Benchmark for KSbO3-type Bi3Ru3O11

Density: calculated: r2SCAN 9.1 g/cm³ | experiment: 8.8 g/cm³ (Bi3GaSb2O11 type, directly measured, not X-ray density)
Volume: calculated: r2SCAN 11.87 Å³/atom | experiment: 11.84 Å³/atom (diffraction)